First-principles data

rhombohedral germanium telluride(11-20) slab, thickness t = 12.7 Å by DFT-PBE -> surface energy 0.23 J/m2
CoSO in P3m1, neutral antisite S on the Co sublattice (SCo), 27-atom supercell by rev-vdW-DF2 -> mean outward shift of the defect site's first shell of neighbours -0.101 Å, largest shift of a host atom 0.314 Å
ZnO, (10-10) film, about 11 Å thick, with Ni for the outermost Zn by DFT-PBE -> ionization energy 5.45 eV
Lu2Si2O7 in C2/m, (110) surface, 15.9 Å film by HSE06@PBE -> calculated band gap 5.90 eV; vs experiment: bulk Lu2Si2O7 (C2/m): optical gap 7.15 eV (10 K, exciton peak in synchrotron VUV luminescence excitation)
Sn2AsPCl2 in Pm by MACE-MPA-0+D3(BJ) (machine-learned potential) -> bulk modulus 26 GPa
B1 hafnium nitride(001) slab, thickness t = 6.8 Å by RPBE -> work function 2.10 eV; vs experiment: HfN (Fm-3m): work function 3.7 eV
NbW2Mo3(100) slab in C2/m, thickness t = 14.2 Å by DFT (r2SCAN) -> surface energy 3.92 J/m2
NiAs2 in Fm-3m, (311) surface, 8.8 Å film by DFT-PBE -> work function 4.54 eV
NaPd3(100) slab in I4/mmm, thickness t = 3.9 Å by DFT-PBE (remark: doubtful: it includes the strain energy of another functional's geometry) -> surface energy 0.71 J/m2
ZnCdCl3Br in P3m1 by PBE+D3 (remark: doubtful: it includes the strain energy of another functional's geometry) -> energy of mixing from Cd2Cl3Br and Zn2Cl3Br in the P3m1 structure 15.31 meV/atom
Bi2Sb2S3Te3 in Cm by DFT (LDA) (remark: doubtful) -> mean electron effective mass 0.22 m_e
HfZrTiN3 in P3m1, neutral Zr vacancy (VZr), 24-atom supercell, referenced to the pure elements by DFT-PBEsol -> formation energy 3.13 eV
ordered GeS0.25Se0.75, neutral Se vacancy (VSe) (site 2 of 3) in a sheet, 32-atom supercell by hybrid DFT (HSE06) (remark: doubtful: the k-points may have missed a band edge, or a crossing of bands) -> calculated widest gap near the Fermi level 1.276 eV, calculated gap between filled and empty levels 1.276 eV
Ga2Al2N3As in P3m1, Fe substituting for Ga (4-fold site), 1 in 8 by DFT-PBE -> lattice constant a 3.337 Å, lattice constant c 11.34 Å, mean distance from the doped site to its 4 nearest neighbours 2.072 Å, change in volume per atom -0.938 %
Mg4SnSiGe2O12 in P1 by rigid-ion Morse (force field) -> elastic Debye temperature 526.5 K
Mo2VReS8 in Pmm2 by SCAN -> density of states within about 0.4 eV of the Fermi level 0.392 states/eV per atom
B2 NiMn in Pm-3m by MEAM (force field) -> volume 11.7 Å³/atom; vs experiment: volume 13.23 Å³/atom (diffraction)
marcasite-type chromium diantimonide(001) slab, thickness t = 6.3 Å by DFT-PBEsol (remark: not the ground state) -> surface energy 0.97 J/m2
CsAlSO in Imma by MACE-MPA-0 (machine-learned potential) -> volume 24.4 Å³/atom
AgAuPdSn in Pmn2_1 by DFT-PBEsol -> lattice constant a 4.671 Å, lattice constant b 5.028 Å, lattice constant c 5.875 Å, density 12.75 g/cm³, mean distance to the nearest neighbour 2.854 Å, shortest distance between two atoms 2.848 Å
InScZnO4 in R3m, neutral Zn vacancy (VZn), 28-atom supercell by hybrid DFT (HSE06) (remark: doubtful) -> calculated widest gap near the Fermi level 1.714 eV, net spin moment of the cell 2 μB
hcp rhodium(0001) slab, thickness t = 11.0 Å by revPBE -> work function 4.89 eV; vs experiment: Rh (Fm-3m): work function 4.6 eV (photoelectric)
TiSn2S6, Hf substitutional on Sn (HfSn) in a sheet, 1 of 6 replaced by hybrid DFT (HSE06) (remark: doubtful: the step to a band edge, which was taken from another method's bands, may not hold here) -> ionization energy 7.08 eV
delta-TiH2 in Fm-3m, neutral C interstitial, 48-atom cell by DFT (r2SCAN) -> density of states within about 0.4 eV of the Fermi level 0.439 states/eV per atom
alpha-cobalt(0001) slab, thickness t = 14.1 Å by DFT (LDA) (remark: doubtful: it includes the strain energy of another functional's geometry) -> surface energy 3.05 J/m2; vs experiment: Co (β (HCP), P63/mmc): mean surface energy 2.1 J/m²
Pt10TlInAsP in Pmm2 by DFT-PBEsol -> volume 16.0 Å³/atom
zinc-blende ZnS(110) slab, thickness t = 9.5 Å by DFT (r2SCAN) -> surface energy 0.55 J/m2
Mg2SSe in R-3m, (11-20) surface, 9.4 Å film by DFT (LDA) -> calculated band gap 0.91 eV
TiTaGe2Si2 in F222, (110) surface, 4.2 Å film by DFT (r2SCAN) -> surface energy 1.29 J/m2
Sr2HfRuO6(100) slab in I4/m, thickness t = 8.4 Å by DFT-PBEsol -> net magnetic moment 0.20 μB/atom
Ga8Te3SeS4, sheet by DFT (r2SCAN) (remark: doubtful) -> ionization energy 5.26 eV
MgAlB4 in Immm, neutral Al vacancy (VAl), 24-atom supercell, referenced to the pure elements by DFT-PBEsol -> formation energy 2.27 eV